Simulation summary

formula & space group & system & theory & result & measured \\
\hline
LaMnSbO₆ & P3̄1c, trigonal & - & r²SCAN & theoretical density 5.75 g cm⁻³; energy above the convex hull of competing phases -40 meV atom⁻¹; cohesive energy per atom 5.40 eV per atom & - \\
silicon & - & - & r²SCAN & theoretical density 2.31 g cm⁻³; energy above the convex hull of competing phases 0 meV atom⁻¹; cohesive energy per atom 4.67 eV per atom & density = 2.33 g/cm³ (diamond type), cohesive energy = 4.63 eV per atom (experimental) \\
TlSe-type thallium indium disulfide & I4/mcm, tetragonal & - & r2SCAN+rVV10 & theoretical density 6.29 g cm⁻³; energy above the convex hull of competing phases 30 meV atom⁻¹; cohesive energy per atom 3.47 eV per atom & - \\
Ti₂WGa & P4/mmm, tetragonal & - & r²SCAN & theoretical density 9.18 g cm⁻³; energy above the convex hull of competing phases 21 meV atom⁻¹; cohesive energy per atom 5.39 eV per atom; total DOS at the Fermi energy 0.52 per eV per atom & - \\
Mg₆IrBi₂ & P6̄2m, hexagonal & - & r²SCAN & theoretical density 6.11 g cm⁻³; energy above the convex hull of competing phases 44 meV atom⁻¹; cohesive energy per atom 2.73 eV per atom; total DOS at the Fermi energy 0.49 per eV per atom & - \\
ullmannite-type NiSbSe & - & - & r²SCAN & theoretical density 7.57 g cm⁻³; energy above the convex hull of competing phases -15 meV atom⁻¹; cohesive energy per atom 3.54 eV per atom; total DOS at the Fermi energy 0.46 per eV per atom & - \\
SnSb₂Te₄ & R3̄m, rhombohedral & - & r²SCAN & theoretical density 6.15 g cm⁻³; energy above the convex hull of competing phases 1 meV atom⁻¹; cohesive energy per atom 2.66 eV per atom & density = 6.493 g/cm³ (trigonal, calculated from lattice parameters) \\
Y₂Be₂GeO₇ & P4̄2₁m, tetragonal & - & r²SCAN & theoretical density 4.83 g cm⁻³; energy above the convex hull of competing phases -20 meV atom⁻¹; cohesive energy per atom 6.43 eV per atom & - \\
Ti6Si2B & P-62m & - & r²SCAN & theoretical density 4.48 g cm⁻³; energy above the convex hull of competing phases -20 meV atom⁻¹; cohesive energy per atom 5.54 eV per atom; total DOS at the Fermi energy 0.52 per eV per atom & - \\
YbSe2 & I4/mcm & - & r²SCAN & theoretical density 7.83 g cm⁻³; energy above the convex hull of competing phases 102 meV atom⁻¹; cohesive energy per atom 3.87 eV per atom & - \\
CoGa₂Al₆ & P6̄2m, hexagonal & - & r²SCAN & theoretical density 4.25 g cm⁻³; energy above the convex hull of competing phases 54 meV atom⁻¹; cohesive energy per atom 3.67 eV per atom; total DOS at the Fermi energy 0.26 per eV per atom & - \\
La3Pd2In3 & P-62m & - & r²SCAN & theoretical density 7.61 g cm⁻³; energy above the convex hull of competing phases 50 meV atom⁻¹; cohesive energy per atom 4.18 eV per atom; total DOS at the Fermi energy 0.71 per eV per atom & - \\
Mn3Ga4 & C2/m & - & r²SCAN & theoretical density 6.78 g cm⁻³; energy above the convex hull of competing phases 65 meV atom⁻¹; cohesive energy per atom 3.15 eV per atom; total DOS at the Fermi energy 0.41 per eV per atom & - \\
Cd₂ZnS₃ & Cmc2₁, orthorhombic & - & r²SCAN & theoretical density 4.60 g cm⁻³; cohesive energy per atom 2.94 eV per atom & - \\
scandium chromite & R3c, rhombohedral & - & r²SCAN & theoretical density 4.58 g cm⁻³; energy above the convex hull of competing phases 39 meV atom⁻¹; cohesive energy per atom 6.32 eV per atom & - \\
magnesium sulphide & F4̄3m, cubic & - & r2SCAN+rVV10 & theoretical density 2.09 g cm⁻³; energy above the convex hull of competing phases 56 meV atom⁻¹; cohesive energy per atom 4.08 eV per atom & MgS (Fm-3m): cohesive energy = 4.04 eV per atom (with the zero-point energy taken out); MgS (cubic, Fm-3m): density = 2.68 g/cm³ (298 K) \\
Ti₃Nb₂Ge₃ & P6₃/mcm, hexagonal & - & r²SCAN & theoretical density 6.78 g cm⁻³; energy above the convex hull of competing phases 47 meV atom⁻¹; cohesive energy per atom 5.46 eV per atom; total DOS at the Fermi energy 0.65 per eV per atom & - \\
zinc-blende thallium phosphide & - & - & r²SCAN & theoretical density 7.07 g cm⁻³; energy above the convex hull of competing phases 197 meV atom⁻¹; cohesive energy per atom 2.59 eV per atom; total DOS at the Fermi energy 0.01 per eV per atom & - \\
Li3TiIn4 & P4/mmm & - & r²SCAN & theoretical density 5.76 g cm⁻³; energy above the convex hull of competing phases 38 meV atom⁻¹; total DOS at the Fermi energy 0.41 per eV per atom & - \\
Ta4W3Ru & Pmmm & - & r²SCAN & theoretical density 17.30 g cm⁻³; energy above the convex hull of competing phases 4 meV atom⁻¹; cohesive energy per atom 7.98 eV per atom; total DOS at the Fermi energy 0.40 per eV per atom & - \\
NbMo₃ & Fm3̄m, cubic & - & r2SCAN+rVV10 & theoretical density 9.87 g cm⁻³; energy above the convex hull of competing phases -2 meV atom⁻¹; cohesive energy per atom 6.28 eV per atom; total DOS at the Fermi energy 0.52 per eV per atom & - \\
La₂Ni₃Ga & P6₃/mmc, hexagonal & - & GGA-PBEsol & theoretical density 7.43 g cm⁻³; energy above the convex hull of competing phases 75 meV atom⁻¹; total DOS at the Fermi energy 0.78 per eV per atom & - \\
Tl5Nb2S4Br9 & Immm & - & r2SCAN+rVV10 & theoretical density 5.96 g cm⁻³; energy above the convex hull of competing phases 4 meV atom⁻¹; cohesive energy per atom 3.53 eV per atom & - \\
BaSb₂O(BO₃)₂ & P2₁/m, monoclinic & ISPIN = 1 & r²SCAN & theoretical density 4.10 g cm⁻³; cohesive energy per atom 5.52 eV per atom & - \\